Simulation summary

Q: What does PBEsol+SOC give for MoCo2Al (110) [Fm-3m, #225] (4.1 Å thick film)?
A: The largest single-site spin moment (m_max) is 0.296 μ_B and the magnitude of the largest atomic orbital magnetic moment is 0.023 μ_B.

Task: estimate the BEEF-vdW result for Mn2CoAl [F-43m] (remark: doubtful: the moment doesn't fit the electron count, so bands are partly filled on this k-mesh).
Answer: largest single-site spin moment (m_max) 3.213 μ_B

Q: What does r2SCAN meta-GGA give for CuSiO3 [Pmma, #51] (remark: not the ground state)?
A: The largest single-site spin moment (m_max) is 0.722 μ_B.

Q: What does HSE06 hybrid DFT give for a film with its surfaces parallel to the (100) planes of Sr2RhCuO6 (thickness ~10 Å, N replacing the outermost O atoms)?
A: The largest single-site spin moment (m_max) is 1.349 μ_B.

Task: estimate the HSE03 result for PdCr2Te4 [I41/amd].
Answer: largest single-site spin moment (m_max) 3.398 μ_B

Q: What does r2SCAN+rVV10 give for K2AuCoO4 (010) [Amm2, #38] (11.1 Å thick film)?
A: The largest single-site spin moment (m_max) is 1.626 μ_B.

Q: What does PBEsol+SOC give for FeF3 [I41/amd]?
A: The largest single-site spin moment (m_max) is 4.062 μ_B and the magnitude of the largest atomic orbital magnetic moment is 0.017 μ_B.
When FeF3 (pyrochlore, Fd-3m) is measured, the ordered moment is 3.32 μB (for Fe, neutron diffraction).

Task: estimate the vdW-DF2 result for MnCd15As32 [I222, #23].
Answer: largest single-site spin moment (m_max) 4.126 μ_B

Q: What does DFT-LDA give for NaCuF3 (100) [Pnma, #62] (5.6 Å thick film)?
A: The largest single-site spin moment (m_max) is 0.000 μ_B.

Q: What does rev-vdW-DF2+U give for an ultrathin sheet of MnPt2Se6 [C2/m, #12] (2-layer slab)?
A: The largest single-site spin moment (m_max) is 3.754 μ_B.

Task: estimate the DFT (PBEsol) result for Sc2MnS4 [I41/amd] (remark: not the ground state).
Answer: largest single-site spin moment (m_max) 4.098 μ_B
In experiments on Sc2MnS4 (cubic spinel, Fd-3m), the ordered moment is 5.27 μB (single crystal, for Mn, 1.38 K, single-crystal neutron diffraction refinement).

Task: estimate the r2SCAN+D3(BJ)-ATM result for Zn17AgSe18 [R3m, #160] (remark: doubtful).
Answer: largest single-site spin moment (m_max) 0.038 μ_B

Q: What does r2SCAN meta-GGA give for the point defect Ni_S (q = 0) in NiSO4 [Cmcm, #63] (36-atom supercell) (remark: not the ground state)?
A: The largest single-site spin moment (m_max) is 1.719 μ_B.

Q: What does r2SCAN+rVV10 give for CsCuF3 [P4/mbm, #127]?
A: The largest single-site spin moment (m_max) is 0.774 μ_B.

Q: What does vdW-DF-cx give for the (001) surface of CoSeS [P213] (5.6 Å film)?
A: The largest single-site spin moment (m_max) is 0.937 μ_B.

Q: What does HSE06 hybrid DFT give for the point defect Mn_Ni in ZrNiInSe3 [Cmcm, #63] (1-in-6 replacement)?
A: The largest single-site spin moment (m_max) is 4.296 μ_B.

Q: What does DFT (PBEsol) give for Rb2NaMnH6 [P-3m1] (remark: doubtful: differences from other cells or methods may come from unequal k-meshes, smearings or other settings)?
A: The largest single-site spin moment (m_max) is 1.679 μ_B.

Q: What does r2SCAN meta-GGA give for AgCoF4 (010) [Cmmm, #65] (7.2 Å thick film) (remark: not the ground state)?
A: The largest single-site spin moment (m_max) is 3.126 μ_B.

Task: estimate the r2SCAN+D3(BJ) result for the (001) surface of VTaO4 [P21/c] (10.0 Å film).
Answer: largest single-site spin moment (m_max) 1.659 μ_B

Q: What does HSE06 hybrid DFT give for Cs2OsCl6 (110) [Fm-3m, #225] (10.8 Å thick film)?
A: The largest single-site spin moment (m_max) is 1.632 μ_B.

Q: What does HSE06 hybrid DFT give for the (001) surface of Rb2CuCl2Br2 [Cmce] (10.7 Å film)?
A: The largest single-site spin moment (m_max) is 0.589 μ_B.

Task: estimate the r2SCAN+rVV10 result for orthorhombic perovskite NaCoF3 (100) (5.6 Å thick film) (remark: not the ground state).
Answer: largest single-site spin moment (m_max) 2.621 μ_B

Task: estimate the TM result for RbCrSnSe4 [Pm, #6].
Answer: largest single-site spin moment (m_max) 2.961 μ_B

Task: estimate the mTASK result for RbKFe2Se4 [C2].
Answer: largest single-site spin moment (m_max) 3.725 μ_B

Task: estimate the DFT-LDA result for the point defect H_O in tetragonal SrMoO4 (12.5% H doping) (remark: doubtful: differences from other cells or methods may come from unequal k-meshes, smearings or other settings).
Answer: largest single-site spin moment (m_max) 0.626 μ_B

Q: What does HSE06 hybrid DFT give for HfFeIrGa (110) [F-43m, #216] (6.5 Å thick film)?
A: The largest single-site spin moment (m_max) is 2.771 μ_B.

Q: What does r2SCAN meta-GGA give for the (10-10) surface of U3O8 [P-62m] (11.7 Å film)?
A: The largest single-site spin moment (m_max) is 1.013 μ_B.

Q: What does DFT (PBEsol) give for the (100) surface of Cs2MnF2Cl4 [I4/mmm] (6.9 Å film)?
A: The largest single-site spin moment (m_max) is 2.514 μ_B.

Q: What does GAM give for NaLa2FeO6 [R-3, #148]?
A: The largest single-site spin moment (m_max) is 2.620 μ_B.

Q: What does DFT (PBEsol) give for Li3IrO4 [P-1, #2]?
A: The largest single-site spin moment (m_max) is 0.800 μ_B.

Task: estimate the GAM result for Mn2ZrWO8 (100) [Cmmm, #65] (9.7 Å thick film) (remark: not the ground state).
Answer: largest single-site spin moment (m_max) 4.459 μ_B

Task: estimate the HISS result for Cs2CuMnCl6 (100) [I4/mmm, #139] (14.4 Å thick film).
Answer: largest single-site spin moment (m_max) 4.549 μ_B